* B1 ScN: r2SCAN V/N 11.5 Å³ per atom; vs lab value: volume = 11.46 Å³/atom (diffraction)
* MgCd2Zn2O5 (Cm): LDA V/N 13.1 Å³ per atom
* Cr1 Ga3 Mn2 (P4/mmm, #123): PET-OMat-S (machine-learned potential) (remark: not the ground state) V/N 13.6 Å³ per atom
* C1 Mn1 N2 (P$\bar{6}$m2, #187): SevenNet-l3i5 (machine-learned potential) V/N 11.8 Å³ per atom